[r2SCAN+U] Fe9Cr3O16 (C2/m): V/N = 10.8 A^3/atom
[GGA-PBEsol] gamma′-Fe3PtN: V/N = 10.9 A^3/atom
[HSE] ZrO2 (Pca21): V/N = 11.3 A^3/atom [experiment: volume = 11.28 Å³/atom (diffraction)]
[r2SCAN+rVV10] BP2 (Cmc21): V/N = 14.4 A^3/atom